Q: What does DFT-r2SCAN give for PbPt2O3 [Cmmm]?
A: The volume per atom is 15.4 Å³/atom.

Q: What does PBE+D3(BJ) give for In4Se3S [P3m1]?
A: The volume per atom is 28.7 Å³/atom.

Task: estimate the PET-OMat-S+D3(BJ) (machine-learned potential) result for ordered In₀.₇₅Ga₀.₂₅P [No. 38] (at 6 GPa).
Answer: volume per atom 22.4 Å³/atom

Task: estimate the DFT-r2SCAN result for AuKS [No. 63] (-1.6% strain applied along the [001] axis).
Answer: volume per atom 27.4 Å³/atom
Measurements on unstrained AuKS (Cmcm) find a volume of 26.89 Å³/atom (diffraction).

Q: What does DFT-PBEsol give for CuAlPt2F12 [P-1]?
A: The volume per atom is 12.4 Å³/atom.

Task: estimate the DFT-PBEsol result for CoNiSi2 [P21].
Answer: volume per atom 10.8 Å³/atom

Task: estimate the DFT-r2SCAN result for TiCrTaC [No. 164] (at 15 GPa).
Answer: volume per atom 12.4 Å³/atom

Task: estimate the DFT-PBEsol result for Sb₄Bi₃Cl₃ [No. 12].
Answer: volume per atom 30.7 Å³/atom

Q: What does CHGNet 0.3.0 (machine-learned potential) give for LiVO2 [R3m] (remark: doubtful: it relaxed to a cell whose proportions differ from the given one's by over 8%)?
A: The volume per atom is 9.9 Å³/atom.

Q: What does r2SCAN+SOC give for ThSi [No. 221]?
A: The volume per atom is 24.0 Å³/atom.
As measured, ThSi (Pnma) has a volume of 24.08 Å³/atom (diffraction).

Q: What does PET-OMat-S (machine-learned potential) give for GaAgCoSb [No. 31]?
A: The volume per atom is 17.6 Å³/atom.

Q: What does DFT-PBEsol give for double perovskite CuSr₂TeO₆?
A: The volume per atom is 12.5 Å³/atom.
In the lab, it shows a volume of 12.49 Å³/atom (diffraction).